1. orthorhombic ZrAlLaO5 in Amm2, orthorhombic, under 6 GPa pressure: HSE06 calculated E_g 5.0 eV
2. monoclinic Nb2PdS6 in C2/m, monoclinic: rev-vdW-DF2 average volume per atom 19 Å^3/atom
3. ordered WS0.5Se1.5, atomically thin sheet: PW91 (remark: doubtful) ionization potential (IP) 5.2 eV
4. zinc-blende ZnO, +3% uniaxial deformation along [111]: Tersoff (force field) average volume per atom 12 Å^3/atom; vs experiment: unstrained ZnO (P63mc): volume 11.90 Å³/atom (298 K, diffraction)
5. orthorhombic PtCo2Mn3Ge6 in Cmmm, orthorhombic: optB88-vdW (remark: doubtful: it includes the strain energy of another functional's geometry) formation energy 0.0 eV per atom
6. InCu3O2 in Pmma: PBE polycrystalline shear modulus in the Voigt-Reuss-Hill approximation 9.35 GPa, VRH-averaged elastic modulus E 26.71 GPa
7. orthorhombic LiH2AlCO5 in Imma, orthorhombic: LDA average volume per atom 9 Å^3/atom
8. cubic OsMoTa2 in Fm-3m, cubic: PBE average volume per atom 16 Å^3/atom
9. orthorhombic AgNaH2O2 in P21212, orthorhombic, +2% uniaxial deformation along [100]: PBEsol distance from sodium to the furthest atom in its first coordination sphere 2.327 angstrom, strain averaged over the two transverse directions -0.647 %
10. SiC2 in P-3m1, -0.5% biaxial strain in the (0001) plane: PBEsol lowest q = 0 optical phonon frequency ν_opt (minus sign if imaginary) 197.9 cm^-1
11. cubic InPdMg2 in F-43m, cubic: r²SCAN length of lattice vector a 6.630 angstrom, density 6.149 g/cm³, ⟨d_NN⟩ 2.871 angstrom
12. tetragonal YSi2TaO8 in I-4m2, tetragonal: SevenNet-l3i5 (machine-learned potential) lowest q = 0 optical phonon frequency ν_opt (minus sign if imaginary) 118.8 cm^-1
13. trigonal PtSn2S6 in P-3m1, trigonal: PBE+D3(BJ) average volume per atom 21 Å^3/atom
14. hexagonal CrAg8O6 in P63cm, hexagonal: r²SCAN maximum local spin moment 1.540 Bohr magnetons
15. K2TaNbO6 in R3m: PBE density 5.621 g/cm³, ⟨d_NN⟩ 2.099 angstrom, length of lattice vector a 5.715 angstrom, c 14.04 angstrom, average nearest-neighbor distance at the 6-coordinate K site 2.826 angstrom
16. orthorhombic TiSi2O6 in C222, orthorhombic: optB88-vdW calculated E_g 4.0 eV